Relaxed structures from a DFT study of Nb on Ga's site in GaSb (F-43m)

They can include metastable forms and reference structures, such as a clean host or a free molecule. Learned potentials proposed many of the starting structures, and made any amorphous part.

A periodic cell (Ga26NbSb27, charge +2), relaxed in r2SCAN+rVV10 with forces of up to 0.11 eV/Å left:
54
Lattice="9.157 0 -9.157 0 9.157 -9.157 9.157 9.157 0" pbc="T T T"
Sb 10.611 10.651 -16.88
Sb 13.715 13.722 -16.771
Sb 16.688 16.712 -16.655
Ga 12.233 9.161 -15.239
Sb 10.704 13.723 -13.759
Sb 10.691 7.648 -13.717
Sb 7.644 10.686 -13.706
Sb 13.73 10.755 -13.74
Sb 16.772 13.725 -13.711
Sb 13.736 16.78 -13.734
Ga 6.113 6.121 -12.195
Ga 9.159 9.149 -12.191
Ga 15.233 9.164 -12.237
Ga 12.19 12.218 -12.184
Sb 10.819 16.713 -10.775
Sb 10.685 4.609 -10.682
Sb 7.634 7.635 -10.679
Sb 13.727 7.646 -10.683
Sb 4.613 10.687 -10.677
Sb 10.681 10.682 -10.681
Sb 7.647 13.729 -10.669
Sb 13.754 13.726 -10.694
Sb 16.809 10.729 -10.647
Ga 9.155 6.117 -9.158
Ga 12.193 9.149 -9.16
Ga 6.122 9.151 -9.153
Ga 9.158 12.187 -9.156
Nb 9.11 18.126 -9.201
Ga 6.069 3.091 -9.089
Ga 3.11 6.06 -9.094
Sb 7.633 4.609 -7.627
Sb 4.597 7.646 -7.623
Sb 10.679 7.633 -7.635
Sb 7.632 10.682 -7.632
Sb 13.699 10.683 -7.635
Sb 10.669 13.72 -7.637
Ga 3.049 3.071 -6.099
Ga 9.114 3.081 -6.086
Ga 6.097 6.113 -6.084
Ga 12.203 6.123 -6.115
Ga 9.154 9.148 -6.121
Ga 6.129 12.218 -6.123
Ga 6.052 0.085 -6.049
Ga 0.053 6.061 -6.039
Sb 4.578 4.579 -4.579
Sb 7.631 7.646 -4.585
Sb 10.672 10.681 -4.608
Ga 3.106 0.084 -3.103
Ga 0.057 3.088 -3.079
Ga 6.113 3.083 -3.052
Ga 3.071 6.113 -3.061
Ga 9.126 6.072 -3.099
Ga 3.08 3.086 -0.056
Ga 6.062 6.072 -0.038

A periodic cell (Ga26NbSb27, atomic moments summing to 1.4 μB), relaxed in r2SCAN+rVV10 with forces of up to 0.16 eV/Å left:
54
Lattice="9.157 0 -9.157 0 9.157 -9.157 9.157 9.157 0" pbc="T T T"
Sb 10.691 10.71 -16.783
Sb 13.72 13.724 -16.784
Sb 16.698 16.706 -16.698
Ga 12.223 9.188 -15.249
Sb 10.687 13.725 -13.751
Sb 10.691 7.645 -13.734
Sb 7.633 10.691 -13.732
Sb 13.735 10.717 -13.735
Sb 16.785 13.731 -13.724
Sb 13.735 16.786 -13.735
Ga 9.164 3.069 -12.215
Ga 6.109 6.109 -12.203
Ga 12.213 6.114 -12.211
Ga 9.157 9.157 -12.209
Ga 15.247 9.184 -12.221
Ga 12.203 12.217 -12.201
Sb 10.777 16.705 -10.767
Sb 10.687 4.589 -10.687
Sb 7.633 7.635 -10.68
Sb 13.734 7.641 -10.687
Sb 4.587 10.694 -10.68
Sb 10.682 10.685 -10.682
Sb 16.769 10.725 -10.697
Sb 7.634 13.739 -10.681
Sb 13.746 13.73 -10.684
Ga 9.157 6.103 -9.156
Ga 6.106 9.156 -9.156
Ga 12.209 9.155 -9.155
Ga 9.158 12.208 -9.155
Nb 9.146 18.194 -9.166
Ga 6.096 3.069 -9.145
Ga 3.089 6.084 -9.137
Sb 7.627 4.589 -7.625
Sb 4.583 7.645 -7.62
Sb 10.679 7.635 -7.633
Sb 7.632 10.685 -7.631
Sb 13.727 10.692 -7.632
Sb 10.681 13.738 -7.631
Ga 6.077 0.028 -6.078
Ga 3.05 3.062 -6.102
Ga 9.154 3.062 -6.102
Ga 0.014 6.084 -6.069
Ga 6.106 6.114 -6.096
Ga 12.207 6.108 -6.108
Ga 9.158 9.156 -6.102
Ga 6.114 12.217 -6.11
Sb 4.578 4.584 -4.577
Sb 7.628 7.643 -4.574
Sb 10.68 10.691 -4.581
Ga 3.081 0.028 -3.075
Ga 6.11 3.062 -3.05
Ga 9.154 6.078 -3.086
Ga 3.057 3.063 -0.006
Ga 6.07 6.078 -0.009

A periodic cell (Ga26NbSb27, charge -2, atomic moments summing to 1.3 μB), relaxed in r2SCAN+rVV10 with forces of up to 0.17 eV/Å left:
54
Lattice="9.157 0 -9.157 0 9.157 -9.157 9.157 9.157 0" pbc="T T T"
Sb 16.94 16.773 -16.945
Sb 13.748 13.778 -16.774
Sb 10.836 10.805 -16.617
Ga 15.356 18.178 -15.368
Ga 15.252 12.214 -15.263
Ga 9.175 12.249 -15.195
Ga 12.249 15.294 -15.223
Sb 7.612 10.656 -13.784
Sb 16.771 13.768 -13.751
Sb 10.674 7.609 -13.749
Sb 13.734 10.688 -13.736
Sb 10.702 13.784 -13.714
Sb 13.741 16.893 -13.729
Ga 12.206 6.101 -12.199
Ga 9.151 9.161 -12.23
Ga 6.077 12.137 -12.233
Ga 12.21 12.214 -12.214
Ga 18.285 12.231 -12.247
Ga 9.16 15.247 -12.177
Ga 15.228 15.288 -12.242
Ga 12.097 18.179 -12.119
Sb 16.696 10.728 -10.786
Sb 10.681 4.564 -10.682
Sb 7.627 7.631 -10.688
Sb 13.753 7.618 -10.675
Sb 4.526 10.652 -10.701
Sb 10.684 10.679 -10.688
Sb 7.591 13.693 -10.72
Sb 13.725 13.767 -10.694
Sb 10.517 16.773 -10.54
Ga 9.159 6.1 -9.154
Ga 6.084 9.159 -9.164
Ga 12.228 9.162 -9.152
Ga 9.15 12.216 -9.163
Ga 15.229 12.223 -9.187
Ga 12.161 15.246 -9.178
Nb 9.203 0.249 -9.113
Ga 3.105 12.238 -9.136
Ga 6.144 15.247 -9.141
Sb 7.632 4.561 -7.633
Sb 4.562 7.609 -7.644
Sb 10.688 7.632 -7.625
Sb 7.624 10.679 -7.631
Sb 13.781 10.663 -7.621
Sb 10.708 13.692 -7.606
Ga 6.11 6.1 -6.113
Ga 3.097 9.131 -6.061
Ga 9.16 9.162 -6.087
Ga 12.229 12.148 -6.087
Ga 9.143 15.244 -6.146
Sb 4.577 4.569 -4.58
Sb 7.63 7.621 -4.566
Sb 10.691 10.667 -4.537
Ga 6.068 9.154 -3.086

A periodic cell (Ga26NbSb27, charge -4), relaxed in r2SCAN+rVV10:
54
Lattice="9.157 0 -9.157 0 9.157 -9.157 9.157 9.157 0" pbc="T T T"
Ga 15.205 15.25 -18.203
Sb 10.398 10.798 -17.072
Sb 16.773 17.009 -16.99
Sb 13.789 13.665 -16.676
Ga 12.055 9.445 -15.41
Ga 18.081 15.33 -15.366
Ga 12.235 15.238 -15.233
Ga 15.202 18.222 -15.237
Ga 15.278 12.168 -15.061
Sb 10.585 7.723 -13.915
Sb 7.6 10.734 -13.804
Sb 13.801 10.444 -13.674
Sb 10.799 13.659 -13.676
Sb 17.028 13.591 -13.618
Sb 13.828 16.65 -13.646
Ga 12.112 6.205 -12.344
Ga 9.12 9.175 -12.254
Ga 9.276 15.241 -12.251
Ga 12.241 18.212 -12.259
Ga 12.411 12.16 -12.189
Ga 15.305 15.002 -12.169
Sb 16.086 11.315 -11.392
Sb 10.673 4.639 -10.772
Sb 13.671 7.54 -10.676
Sb 7.577 7.62 -10.736
Sb 4.513 10.731 -10.71
Sb 10.681 10.706 -10.725
Sb 7.604 13.803 -10.705
Sb 10.484 17.007 -10.684
Sb 13.858 13.588 -10.444
Nb 17.617 9.777 -9.85
Ga 12.109 15.323 -9.381
Ga 9.129 6.106 -9.185
Ga 6.063 9.175 -9.188
Ga 12.199 9.16 -9.175
Ga 9.128 12.219 -9.183
Ga 12.185 3.18 -9.115
Ga 6.863 2.238 -8.56
Sb 4.399 7.726 -7.723
Sb 10.595 13.873 -7.714
Sb 7.542 4.647 -7.635
Sb 10.685 7.608 -7.633
Sb 7.59 10.706 -7.627
Sb 13.67 10.671 -7.552
Ga 5.965 6.208 -6.193
Ga 12.124 12.315 -6.181
Ga 9.198 3.183 -6.128
Ga 9.142 9.155 -6.115
Sb 4.526 4.631 -4.624
Sb 7.654 7.525 -4.641
Sb 10.768 10.655 -4.638
Ga 6.078 3.086 -3.078
Ga 0.601 2.224 -2.29
Ga 6.878 8.48 -2.288

A periodic cell (Ga26NbSb27, charge -3, atomic moments summing to 0.6 μB), relaxed in r2SCAN+rVV10 with forces of up to 0.14 eV/Å left:
54
Lattice="9.157 0 -9.157 0 9.157 -9.157 9.157 9.157 0" pbc="T T T"
Ga 15.204 15.249 -18.204
Sb 10.394 10.786 -17.078
Sb 16.782 17.005 -16.995
Sb 13.794 13.653 -16.671
Ga 12.051 9.445 -15.414
Ga 18.118 15.333 -15.371
Ga 12.246 15.229 -15.222
Ga 15.218 18.225 -15.222
Ga 15.275 12.142 -15.066
Sb 10.59 7.727 -13.911
Sb 7.606 10.734 -13.791
Sb 13.797 10.424 -13.676
Sb 10.803 13.649 -13.672
Sb 17.022 13.573 -13.629
Sb 13.839 16.641 -13.634
Ga 12.128 6.216 -12.352
Ga 9.124 9.174 -12.251
Ga 9.277 15.24 -12.252
Ga 12.408 12.138 -12.191
Ga 15.319 14.996 -12.155
Ga 12.259 18.215 -12.237
Sb 16.08 11.385 -11.4
Sb 10.686 4.645 -10.779
Sb 7.582 7.62 -10.732
Sb 13.681 7.551 -10.671
Sb 4.529 10.733 -10.699
Sb 10.681 10.698 -10.721
Sb 7.613 13.805 -10.696
Sb 10.482 17.003 -10.673
Sb 13.848 13.572 -10.448
Nb 17.631 9.825 -9.839
Ga 12.103 15.326 -9.338
Ga 9.116 6.09 -9.199
Ga 12.18 9.14 -9.175
Ga 6.07 9.173 -9.182
Ga 9.123 12.208 -9.186
Ga 12.189 3.184 -9.13
Ga 6.746 2.303 -8.61
Sb 4.406 7.73 -7.717
Sb 10.593 13.849 -7.714
Sb 7.534 4.649 -7.625
Sb 10.681 7.568 -7.636
Sb 7.598 10.694 -7.623
Sb 13.638 10.634 -7.527
Ga 5.962 6.218 -6.178
Ga 12.133 12.322 -6.174
Ga 9.183 3.185 -6.125
Ga 9.146 9.135 -6.127
Sb 10.801 10.619 -4.667
Sb 4.534 4.629 -4.619
Sb 7.658 7.537 -4.624
Ga 6.086 3.096 -3.069
Ga 0.555 2.294 -2.407
Ga 6.874 8.524 -2.284

A periodic cell (Ga26NbSb27, charge -1, atomic moments summing to 1.9 μB), relaxed in r2SCAN+rVV10 with forces of up to 0.15 eV/Å left:
54
Lattice="9.157 0 -9.157 0 9.157 -9.157 9.157 9.157 0" pbc="T T T"
Ga 12.227 12.218 -18.294
Ga 15.254 15.253 -18.301
Sb 13.732 13.739 -16.785
Sb 16.779 16.765 -16.796
Sb 10.793 10.736 -16.669
Ga 15.257 12.215 -15.262
Ga 12.212 15.258 -15.259
Ga 18.296 15.259 -15.261
Ga 15.27 18.299 -15.272
Ga 9.174 12.222 -15.237
Sb 10.684 7.625 -13.738
Sb 7.628 10.684 -13.739
Sb 13.73 10.706 -13.739
Sb 10.688 13.739 -13.736
Sb 16.786 13.735 -13.734
Sb 13.735 16.799 -13.736
Ga 15.218 9.164 -12.254
Ga 12.204 6.1 -12.201
Ga 9.161 9.155 -12.213
Ga 6.106 12.204 -12.204
Ga 12.21 12.217 -12.21
Ga 18.292 12.205 -12.217
Ga 9.169 15.253 -12.22
Ga 15.258 15.258 -12.211
Ga 12.199 18.298 -12.201
Sb 16.714 10.679 -10.762
Sb 10.68 4.563 -10.684
Sb 7.632 7.631 -10.682
Sb 13.741 7.629 -10.689
Sb 4.573 10.683 -10.684
Sb 10.683 10.686 -10.682
Sb 7.627 13.747 -10.688
Sb 13.74 13.735 -10.678
Sb 10.674 16.764 -10.695
Ga 9.158 6.093 -9.156
Ga 6.098 9.154 -9.153
Ga 12.216 9.153 -9.16
Ga 9.155 12.218 -9.158
Ga 15.26 12.201 -9.178
Ga 12.206 15.26 -9.172
Nb 9.187 0.091 -9.13
Sb 7.63 4.564 -7.631
Sb 4.574 7.625 -7.628
Sb 10.68 7.632 -7.632
Sb 7.63 10.685 -7.631
Sb 13.739 10.684 -7.631
Sb 10.684 13.744 -7.629
Ga 6.111 6.1 -6.109
Ga 3.096 9.149 -6.058
Ga 9.153 9.154 -6.097
Ga 12.208 12.206 -6.108
Sb 4.578 4.578 -4.578
Sb 7.624 7.628 -4.574
Sb 10.684 10.685 -4.576

A periodic cell (Ga26NbSb27, charge +1, atomic moments summing to 0.7 μB), relaxed in r2SCAN+rVV10 with forces of up to 0.15 eV/Å left:
54
Lattice="9.157 0 -9.157 0 9.157 -9.157 9.157 9.157 0" pbc="T T T"
Sb 10.637 10.698 -16.844
Sb 13.699 13.711 -16.782
Sb 16.662 16.693 -16.691
Ga 12.211 9.175 -15.252
Sb 10.686 7.643 -13.728
Sb 7.642 10.689 -13.716
Sb 13.729 10.732 -13.739
Sb 10.693 13.726 -13.745
Sb 16.778 13.728 -13.726
Sb 13.737 16.782 -13.738
Ga 6.114 6.114 -12.201
Ga 9.159 9.151 -12.197
Ga 15.247 9.177 -12.222
Ga 12.201 12.22 -12.189
Sb 10.822 16.709 -10.77
Sb 10.688 4.604 -10.688
Sb 7.634 7.634 -10.678
Sb 13.73 7.646 -10.684
Sb 4.602 10.699 -10.676
Sb 10.682 10.686 -10.681
Sb 16.808 10.737 -10.66
Sb 7.636 13.733 -10.669
Sb 13.763 13.721 -10.686
Ga 9.156 6.107 -9.156
Ga 6.112 9.155 -9.155
Ga 12.201 9.155 -9.155
Ga 9.16 12.2 -9.152
Nb 9.128 18.131 -9.181
Ga 6.1 3.077 -9.12
Ga 3.116 6.069 -9.122
Sb 7.63 4.601 -7.621
Sb 4.59 7.647 -7.617
Sb 10.678 7.633 -7.633
Sb 7.63 10.686 -7.632
Sb 13.717 10.694 -7.638
Sb 10.684 13.734 -7.636
Ga 6.065 0.065 -6.065
Ga 3.052 3.065 -6.098
Ga 9.131 3.073 -6.088
Ga 0.031 6.076 -6.064
Ga 6.102 6.117 -6.086
Ga 12.201 6.112 -6.111
Ga 9.155 9.152 -6.113
Ga 6.113 12.219 -6.121
Sb 4.58 4.581 -4.577
Sb 7.634 7.645 -4.574
Sb 10.675 10.687 -4.597
Ga 3.104 0.069 -3.094
Ga 0.037 3.084 -3.074
Ga 6.116 3.071 -3.053
Ga 3.066 6.117 -3.059
Ga 9.137 6.077 -3.079
Ga 3.048 3.063 -0.03
Ga 6.043 6.06 -0.02

A periodic cell (Ga26NbSb27, charge -1, atomic moments summing to 1.9 μB), relaxed in r2SCAN+rVV10 with forces of up to 0.13 eV/Å left:
54
Lattice="9.157 0 -9.157 0 9.157 -9.157 9.157 9.157 0" pbc="T T T"
Ga 12.096 12.103 -18.271
Ga 15.247 15.249 -18.111
Sb 10.391 10.45 -17.092
Sb 13.671 13.647 -16.786
Sb 16.881 16.904 -16.814
Ga 12.089 9.272 -15.387
Ga 9.207 12.101 -15.387
Ga 9.135 6.131 -15.256
Ga 6.127 9.154 -15.255
Ga 12.232 15.251 -15.252
Ga 15.277 12.217 -15.231
Sb 10.705 7.671 -13.754
Sb 13.702 10.664 -13.777
Sb 10.695 13.646 -13.817
Sb 7.649 10.718 -13.732
Sb 16.813 13.728 -13.699
Sb 13.749 16.789 -13.723
Ga 6.126 6.108 -12.189
Ga 12.25 6.178 -12.193
Ga 3.062 9.155 -12.186
Ga 9.172 9.17 -12.21
Ga 12.244 12.217 -12.205
Ga 9.375 15.245 -12.233
Ga 9.167 3.041 -12.135
Ga 15.349 9.436 -12.133
Sb 10.736 4.617 -10.673
Sb 7.652 7.648 -10.665
Sb 4.591 10.718 -10.669
Sb 10.707 10.693 -10.67
Sb 13.771 13.727 -10.663
Sb 13.812 7.685 -10.644
Sb 7.683 13.777 -10.648
Sb 10.655 16.904 -10.591
Sb 17.076 10.623 -10.396
Ga 6.176 3.037 -9.152
Ga 3.058 6.131 -9.181
Ga 9.178 6.106 -9.139
Ga 6.11 9.17 -9.143
Ga 12.251 9.188 -9.114
Ga 9.204 12.225 -9.115
Sb 7.643 4.613 -7.586
Sb 10.707 7.644 -7.612
Sb 4.564 7.67 -7.612
Sb 7.654 10.691 -7.608
Sb 13.768 10.724 -7.598
Sb 10.708 13.779 -7.607
Ga 3.078 3.093 -6.081
Ga 6.125 6.175 -6.069
Ga 9.21 9.187 -6.062
Sb 4.604 4.631 -4.556
Sb 7.68 7.677 -4.507
Sb 10.721 10.727 -4.543
Ga 6.131 3.099 -3.033
Nb 7.751 7.709 -1.404

A periodic cell (Ga26NbSb27, charge -2, atomic moments summing to 1.3 μB), relaxed in r2SCAN+rVV10 with forces of up to 0.10 eV/Å left:
54
Lattice="9.157 0 -9.157 0 9.157 -9.157 9.157 9.157 0" pbc="T T T"
Ga 12.096 12.11 -18.273
Ga 15.21 15.287 -18.137
Sb 10.395 10.448 -17.088
Sb 16.892 16.92 -16.863
Sb 13.699 13.632 -16.782
Ga 12.125 9.321 -15.357
Ga 9.202 12.106 -15.39
Ga 9.12 6.158 -15.273
Ga 12.243 15.226 -15.251
Ga 15.283 18.294 -15.284
Ga 15.288 12.195 -15.208
Sb 10.709 7.681 -13.765
Sb 10.72 13.615 -13.804
Sb 13.791 10.621 -13.694
Sb 7.632 10.719 -13.744
Sb 16.823 13.739 -13.706
Sb 13.741 16.797 -13.729
Ga 9.372 15.251 -12.271
Ga 6.12 6.11 -12.196
Ga 12.228 6.177 -12.192
Ga 9.168 9.174 -12.222
Ga 12.275 12.187 -12.192
Ga 12.188 18.294 -12.18
Ga 9.139 3.018 -12.132
Ga 15.415 9.37 -12.04
Sb 10.72 4.603 -10.69
Sb 7.652 7.648 -10.668
Sb 4.583 10.717 -10.682
Sb 10.696 10.694 -10.664
Sb 13.763 13.74 -10.652
Sb 7.685 13.819 -10.66
Sb 13.738 7.675 -10.612
Sb 10.595 16.906 -10.589
Sb 17.189 10.635 -10.286
Ga 6.18 3.014 -9.182
Ga 3.039 6.158 -9.194
Ga 9.175 6.095 -9.141
Ga 6.105 9.174 -9.144
Ga 12.227 9.185 -9.098
Ga 9.189 12.249 -9.131
Sb 7.625 4.602 -7.6
Sb 10.707 7.628 -7.603
Sb 4.559 7.678 -7.608
Sb 7.663 10.693 -7.615
Sb 13.759 10.733 -7.606
Sb 10.703 13.793 -7.61
Ga 3.076 3.103 -6.081
Ga 6.131 6.179 -6.082
Ga 9.215 9.177 -6.071
Sb 4.604 4.644 -4.556
Sb 10.712 10.732 -4.551
Sb 7.725 7.649 -4.548
Ga 6.138 3.115 -3.025
Nb 7.7 7.743 -1.449

A periodic cell (Ga26NbSb27, charge -2, atomic moments summing to 2.5 μB), relaxed in r2SCAN+rVV10:
54
Lattice="9.157 0 -9.157 0 9.157 -9.157 9.157 9.157 0" pbc="T T T"
Ga 12.094 12.107 -18.271
Ga 15.239 15.249 -18.108
Sb 10.406 10.451 -17.073
Sb 13.669 13.656 -16.785
Sb 16.892 16.908 -16.827
Ga 12.11 9.275 -15.368
Ga 9.205 12.107 -15.385
Ga 6.129 9.144 -15.267
Ga 12.225 15.251 -15.251
Ga 18.287 15.284 -15.272
Ga 15.274 12.221 -15.236
Sb 10.709 7.663 -13.755
Sb 13.724 10.677 -13.754
Sb 10.688 13.656 -13.81
Sb 7.637 10.722 -13.742
Sb 16.817 13.732 -13.701
Sb 13.748 16.791 -13.724
Ga 6.123 6.107 -12.193
Ga 12.26 6.171 -12.19
Ga 3.05 9.146 -12.185
Ga 9.175 9.178 -12.222
Ga 12.239 12.223 -12.206
Ga 6.149 12.266 -12.172
Ga 9.368 15.247 -12.236
Ga 9.147 3.021 -12.132
Ga 15.374 9.454 -12.107
Sb 10.729 4.613 -10.681
Sb 7.651 7.656 -10.669
Sb 4.581 10.721 -10.679
Sb 10.712 10.698 -10.67
Sb 13.772 13.73 -10.658
Sb 13.816 7.689 -10.649
Sb 7.683 13.816 -10.636
Sb 10.647 16.906 -10.581
Sb 17.119 10.597 -10.353
Ga 6.184 3.019 -9.169
Ga 12.203 15.284 -9.184
Ga 9.177 6.106 -9.143
Ga 6.101 9.177 -9.142
Ga 12.252 9.183 -9.123
Ga 9.183 12.224 -9.137
Sb 7.638 4.612 -7.594
Sb 10.707 7.648 -7.615
Sb 4.566 7.662 -7.61
Sb 7.654 10.697 -7.607
Sb 13.77 10.728 -7.603
Sb 10.703 13.768 -7.613
Ga 3.07 3.083 -6.088
Ga 6.131 6.168 -6.062
Ga 9.201 9.181 -6.067
Sb 4.606 4.616 -4.557
Sb 7.673 7.686 -4.505
Sb 10.715 10.729 -4.544
Nb 7.745 7.683 -1.412

A periodic cell (Ga26NbSb27, charge -3, atomic moments summing to 0.7 μB), relaxed in r2SCAN+rVV10 with forces of up to 0.15 eV/Å left:
54
Lattice="9.157 0 -9.157 0 9.157 -9.157 9.157 9.157 0" pbc="T T T"
Ga 12.127 12.121 -18.264
Ga 15.325 15.302 -18.157
Sb 10.377 10.442 -17.114
Sb 17.01 17.059 -16.856
Sb 13.727 13.708 -16.789
Ga 12.109 9.282 -15.37
Ga 9.219 12.121 -15.36
Ga 18.253 15.304 -15.296
Ga 15.274 18.28 -15.292
Ga 15.268 12.205 -15.227
Ga 12.23 15.253 -15.244
Sb 10.701 7.656 -13.762
Sb 10.686 13.705 -13.75
Sb 13.762 10.626 -13.719
Sb 7.627 10.709 -13.747
Sb 16.814 13.724 -13.712
Sb 13.75 16.784 -13.72
Ga 6.122 6.09 -12.193
Ga 12.237 6.174 -12.185
Ga 9.166 9.169 -12.225
Ga 6.131 12.241 -12.19
Ga 12.249 12.201 -12.214
Ga 12.183 18.279 -12.188
Ga 9.144 3.008 -12.141
Ga 15.396 9.319 -12.092
Ga 9.332 15.306 -12.14
Sb 10.722 4.597 -10.686
Sb 7.652 7.638 -10.667
Sb 4.583 10.704 -10.69
Sb 10.701 10.686 -10.671
Sb 13.757 13.722 -10.662
Sb 13.754 7.68 -10.625
Sb 7.677 13.714 -10.646
Sb 10.617 17.065 -10.448
Sb 17.143 10.601 -10.33
Ga 6.173 3.006 -9.178
Ga 12.178 15.303 -9.22
Ga 9.177 6.089 -9.14
Ga 6.101 9.166 -9.146
Ga 12.237 9.18 -9.12
Ga 9.199 12.214 -9.12
Sb 7.631 4.594 -7.6
Sb 10.704 7.64 -7.614
Sb 4.559 7.653 -7.618
Sb 7.653 10.685 -7.612
Sb 13.744 10.728 -7.601
Sb 10.699 13.775 -7.617
Ga 3.079 3.113 -6.081
Ga 6.131 6.167 -6.085
Ga 9.205 9.179 -6.074
Sb 7.699 7.668 -4.569
Sb 10.722 10.729 -4.566
Sb 4.612 4.635 -4.548
Nb 7.713 7.7 -1.445

A periodic cell (Ga26NbSb27, charge +1, atomic moments summing to 0.7 μB), relaxed in r2SCAN+rVV10:
54
Lattice="9.157 0 -9.157 0 9.157 -9.157 9.157 9.157 0" pbc="T T T"
Ga 15.194 15.253 -18.167
Sb 10.45 10.525 -17.021
Sb 16.902 16.895 -16.85
Sb 13.691 13.655 -16.725
Ga 12.123 9.273 -15.356
Ga 9.156 6.121 -15.254
Ga 15.316 12.222 -15.197
Sb 10.698 7.687 -13.761
Sb 10.759 13.653 -13.791
Sb 7.663 10.721 -13.737
Sb 13.734 10.662 -13.749
Sb 16.826 13.737 -13.673
Sb 13.772 16.802 -13.708
Ga 9.319 15.244 -12.279
Ga 6.141 6.121 -12.178
Ga 12.221 6.148 -12.234
Ga 9.173 9.178 -12.209
Ga 12.281 12.218 -12.164
Ga 9.174 3.016 -12.122
Ga 15.387 9.409 -12.088
Sb 10.72 4.623 -10.673
Sb 7.655 7.667 -10.665
Sb 13.767 7.659 -10.663
Sb 4.582 10.716 -10.654
Sb 10.7 10.704 -10.681
Sb 7.635 13.748 -10.688
Sb 13.8 13.738 -10.652
Sb 10.628 16.888 -10.58
Sb 17.135 10.578 -10.336
Ga 3.062 6.119 -9.161
Ga 9.168 6.117 -9.15
Ga 6.19 3.014 -9.145
Ga 12.124 3.005 -9.124
Ga 6.112 9.175 -9.145
Ga 12.23 9.2 -9.121
Ga 9.192 12.231 -9.125
Sb 7.644 4.62 -7.601
Sb 10.694 7.642 -7.623
Sb 4.56 7.683 -7.622
Sb 7.641 10.7 -7.617
Sb 13.76 10.715 -7.615
Sb 10.699 13.766 -7.616
Ga 9.196 3.01 -6.195
Ga 6.135 0.027 -6.112
Ga 3.052 3.063 -6.104
Ga 6.083 6.142 -6.097
Ga 12.239 6.16 -6.085
Ga 9.196 9.196 -6.083
Sb 4.567 4.606 -4.591
Sb 10.701 10.713 -4.553
Sb 7.66 7.646 -4.549
Ga 6.079 3.071 -3.08
Ga 3.054 0.024 -3.03
Nb 7.775 7.628 -1.387

A periodic cell (Ga26NbSb27, atomic moments summing to 1.3 μB), relaxed in r2SCAN+rVV10:
54
Lattice="9.157 0 -9.157 0 9.157 -9.157 9.157 9.157 0" pbc="T T T"
Ga 12.1 12.121 -18.284
Ga 15.185 15.234 -18.095
Sb 10.413 10.47 -17.067
Sb 16.861 16.886 -16.833
Sb 13.657 13.614 -16.726
Ga 12.109 9.281 -15.377
Ga 9.203 12.126 -15.384
Ga 9.151 6.138 -15.256
Ga 15.306 12.21 -15.197
Ga 12.223 15.278 -15.235
Sb 10.705 7.688 -13.758
Sb 13.729 10.643 -13.753
Sb 10.72 13.622 -13.799
Sb 7.652 10.719 -13.743
Sb 16.828 13.737 -13.683
Sb 13.758 16.791 -13.717
Ga 9.401 15.273 -12.261
Ga 6.135 6.115 -12.183
Ga 12.237 6.168 -12.219
Ga 3.053 9.164 -12.194
Ga 9.171 9.18 -12.212
Ga 12.278 12.209 -12.185
Ga 9.169 3.022 -12.121
Ga 15.396 9.44 -12.102
Sb 10.729 4.623 -10.674
Sb 7.654 7.662 -10.667
Sb 4.584 10.714 -10.669
Sb 10.703 10.703 -10.677
Sb 13.787 13.736 -10.655
Sb 7.634 13.786 -10.672
Sb 13.802 7.651 -10.643
Sb 10.645 16.907 -10.587
Sb 17.111 10.592 -10.349
Ga 3.067 6.14 -9.172
Ga 6.186 3.029 -9.15
Ga 9.173 6.115 -9.145
Ga 6.112 9.178 -9.144
Ga 12.245 9.193 -9.126
Ga 9.193 12.249 -9.133
Sb 7.644 4.622 -7.592
Sb 10.707 7.643 -7.62
Sb 4.57 7.682 -7.612
Sb 7.651 10.704 -7.619
Sb 13.76 10.725 -7.613
Sb 10.706 13.785 -7.619
Ga 6.118 0.012 -6.109
Ga 3.062 3.085 -6.1
Ga 6.114 6.17 -6.078
Ga 9.211 9.202 -6.079
Sb 4.585 4.624 -4.582
Sb 7.694 7.662 -4.522
Sb 10.714 10.728 -4.55
Ga 6.099 3.086 -3.067
Nb 7.718 7.62 -1.403

A periodic cell (Ga26NbSb27, charge -3, atomic moments summing to 0.7 μB), relaxed in r2SCAN+rVV10 with forces of up to 0.16 eV/Å left:
54
Lattice="9.157 0 -9.157 0 9.157 -9.157 9.157 9.157 0" pbc="T T T"
Ga 12.137 12.14 -18.262
Ga 15.355 15.332 -18.139
Sb 10.394 10.449 -17.112
Sb 17.043 17.141 -16.858
Sb 13.756 13.722 -16.799
Ga 12.112 9.282 -15.36
Ga 9.213 12.111 -15.366
Ga 12.242 15.25 -15.257
Ga 18.226 15.327 -15.31
Ga 15.269 18.283 -15.287
Ga 15.275 12.21 -15.223
Sb 10.697 7.65 -13.765
Sb 10.711 13.676 -13.777
Sb 13.778 10.62 -13.716
Sb 7.625 10.704 -13.746
Sb 16.819 13.73 -13.708
Sb 13.739 16.787 -13.714
Ga 6.119 6.092 -12.193
Ga 12.234 6.176 -12.186
Ga 9.167 9.165 -12.227
Ga 6.132 12.244 -12.198
Ga 12.264 12.19 -12.211
Ga 9.337 15.266 -12.17
Ga 12.172 18.288 -12.184
Ga 15.396 9.317 -12.077
Ga 18.279 12.156 -12.124
Sb 10.719 4.596 -10.692
Sb 7.65 7.638 -10.667
Sb 4.581 10.713 -10.691
Sb 10.697 10.688 -10.675
Sb 7.7 13.72 -10.678
Sb 13.76 13.721 -10.656
Sb 13.744 7.681 -10.619
Sb 10.598 17.006 -10.489
Sb 17.146 10.586 -10.295
Ga 6.17 3 -9.168
Ga 12.18 15.298 -9.206
Ga 9.178 6.087 -9.144
Ga 6.1 9.171 -9.149
Ga 12.228 9.182 -9.12
Ga 9.197 12.218 -9.125
Sb 7.629 4.593 -7.601
Sb 10.7 7.638 -7.612
Sb 4.561 7.658 -7.615
Sb 7.653 10.687 -7.613
Sb 13.735 10.728 -7.596
Sb 10.684 13.783 -7.611
Ga 3.065 3.113 -6.083
Ga 6.13 6.163 -6.082
Ga 9.198 9.173 -6.07
Sb 4.604 4.633 -4.551
Sb 7.709 7.644 -4.557
Sb 10.705 10.734 -4.561
Nb 7.686 7.698 -1.429
